{"formula": "Z-phase TaCrN", "sg": "P4/nmm", "xc": "r2SCAN", "formation energy per atom [eV/atom]": -0.82}
{"formula": "MgTiRhAl", "sg": "F-43m", "case": "on the lattice of MgTiRhGa", "xc": "WC", "calculated band-gap energy [eV]": 0.76}
{"formula": "27R-SiC", "sg": "R3m, #160", "case": "-0.8% equibiaxial strain in (0001)", "xc": "r2SCAN", "static k value": 9.9, "experimental value": "unstrained SiC (phase not stated): static permittivity 10.1 (298 K)"}
{"formula": "LaLiTe2", "sg": "P3m1, #156", "xc": "PBEsol", "hole effective mass (harmonic mean over directions) [m0]": 0.501, "G_Hill [GPa]": 6.40, "VRH Young's modulus [GPa]": 17.80, "c11 [GPa]": 52.16, "c12 [GPa]": 17.48}
{"formula": "PbSrF6", "sg": "R-3m, #166", "case": "at the lattice parameters of SrGeF6", "xc": "HSE06", "calculated band-gap energy [eV]": 5.45}
{"formula": "HfSnGe2O7", "sg": "C2, #5", "xc": "PBEsol", "hole effective mass (harmonic mean over directions) [m0]": 1.809}
{"formula": "Sc2AgAsSe2", "sg": "I-4m2, #119", "case": "+2% axial strain in the [100] direction", "xc": "DD-r2SCANH", "calculated band-gap energy [eV]": 2.12}
{"formula": "InCd2AgSe4", "sg": "Cm, #8", "xc": "PBEsol", "remark": "without LO-TO splitting", "highest optical phonon frequency at Γ [1/cm]": 212}
{"formula": "CrVSe2", "sg": "P-4m2, #115", "xc": "PBEsol+DMFT", "calculated band-gap energy [eV]": 0.00}
{"formula": "Rh2YB2", "sg": "Fddd, #70", "case": "at the lattice parameters of CaRh2B2", "xc": "r2SCAN", "calculated band-gap energy [eV]": 0.00}
{"formula": "ilmenite TiNiO3", "sg": "R-3, #148", "xc": "rigid-ion Morse (force field)", "remark": "not the ground state", "lowest zone-centre optic mode frequency (negative when imaginary) [1/cm]": 162.4}
{"formula": "TiW4Ta2", "sg": "R-3m, #166", "xc": "HSE06", "calculated band-gap energy [eV]": 0.00}
{"formula": "Ti3ZrHf2N6", "sg": "C2/m, #12", "case": "pressurized to 6 GPa", "xc": "r2SCAN", "lowest zone-centre optic mode frequency (negative when imaginary) [1/cm]": 90.41}
{"formula": "hcp Al", "sg": "P63/mmc", "case": "+1.6% uniaxial strain along [0001], other dimensions held", "xc": "HSE06", "lowest zone-centre optic mode frequency (negative when imaginary) [1/cm]": 133.1}
{"formula": "Pt3Co", "sg": "Pm-3m, #221", "case": "[110], [001] shear strain component = +1.2%", "xc": "PBEsol+DMFT", "largest long-lived d-shell local moment in the paramagnetic state [μ_B]": 1.760, "largest instantaneous d-electron local moment [μ_B]": 1.987}
{"formula": "Ga3Fe2Ti3", "sg": "P-62m, #189", "xc": "r2SCAN+rVV10", "D(E) averaged from about 0.2 eV below to about 0.2 eV above EF [states/eV per atom]": 0.719}
{"formula": "BiBaO2Cl", "sg": "Cmcm, #63", "xc": "PBEsol", "remark": "without LO-TO splitting", "highest optical phonon frequency at Γ [1/cm]": 548}
{"formula": "ordered HgGe0.5Si0.5As2", "sg": "I-4, #82", "case": "+1% axial strain in the [001] direction", "xc": "PBEsol", "total energy per atom referenced to zero strain [meV per atom]": 0.373, "axial stress under uniaxial loading (tensile positive) [GPa]": 0.494}
{"formula": "orthorhombic Cu2GeSe3", "sg": "Imm2, #44", "case": "+1% equibiaxial strain in (010)", "xc": "HSE06", "mean atomic volume [A^3/atom]": 22.1, "experimental value": "unstrained Cu2GeSe3 (Cc): volume 21.48 Å³/atom (293 K, diffraction)"}
{"formula": "Ir2LaGeSi", "sg": "I4mm, #107", "xc": "r2SCAN", "ρ_calc [g/cm^3]": 11.41, "average nearest-neighbor distance [Å]": 2.575, "lattice constant a [Å]": 4.160, "cell length c [Å]": 10.50, "average Ir-site bond length (4 nearest neighbors) [Å]": 2.443}
{"formula": "NbBiO4", "sg": "Cm, #8", "xc": "PBEsol", "bulk modulus B0 [GPa]": 81}
{"formula": "AlCu2La", "sg": "R-3m, #166", "xc": "MS0", "D(E) averaged from about 0.2 eV below to about 0.2 eV above EF [states/eV per atom]": 0.733, "mean Fermi velocity ⟨vF⟩ [10⁵ m/s]": 3.930}
{"formula": "BiSnIn2Ag", "sg": "P3m1, #156", "xc": "r2SCAN", "remark": "without LO-TO splitting", "highest optical phonon frequency at Γ [1/cm]": 131}
{"formula": "Al4ScP5", "sg": "I-4, #82", "case": "at the lattice parameters of ScAl4As5", "xc": "HSE06", "calculated Eg^dir [eV]": 2.728}
{"formula": "Mo3Nb2Ta", "sg": "P4/mmm, #123", "xc": "PBEsol", "lowest zone-centre optic mode frequency (negative when imaginary) [1/cm]": 77.02, "ab-plane electron-phonon resistivity at 300 K [micro-ohm cm]": 4.253, "phonon-induced electrical resistivity in the c direction at 300 K [micro-ohm cm]": 5.120, "λ": 0.271, "electron mean free path (EMFP) at 300 K [nm]": 15.67}
{"formula": "Ba2LiO3", "sg": "Immm", "xc": "HSE06", "lowest zone-centre optic mode frequency (negative when imaginary) [1/cm]": -473.7}
{"formula": "YAuSi", "sg": "P-62m", "xc": "PET-OMat-S (machine-learned potential)", "mean atomic volume [A^3/atom]": 19.8, "experimental value": "YAuSi (P63mc): volume 20.03 Å³/atom (diffraction)"}
{"formula": "BaSb2O6", "sg": "P4/mmm", "case": "+1% biaxial strain in the (001) plane", "xc": "r2SCAN", "lattice constant a [Å]": 3.987, "cell length c [Å]": 8.026, "ρ_calc [g/cm^3]": 6.206, "average nearest-neighbor distance [Å]": 2.063, "shortest Sb nearest-neighbour distance [Å]": 1.889, "maximum first-shell Sb–neighbour separation r_max [Å]": 2.124}
{"formula": "rock-salt SrO", "sg": "Fm-3m", "xc": "HSE06@PBE", "calculated band-gap energy [eV]": 5.02, "experimental value": "band gap 5.8 eV"}
{"formula": "GaAg2Ca", "sg": "R-3m, #166", "xc": "PBEsol", "formation energy per atom [eV/atom]": -0.26}
{"formula": "CaSbNO2", "sg": "Ima2, #46", "case": "at the lattice parameters of SrSbNO2", "xc": "r2SCAN", "average nearest-neighbor distance [Å]": 2.144, "average Ca-site bond length (8 nearest neighbors) [Å]": 2.684}
{"formula": "In4PN2Sb", "sg": "P-4m2", "xc": "PET-OMAD-S (machine-learned potential)", "bulk modulus B0 [GPa]": 78}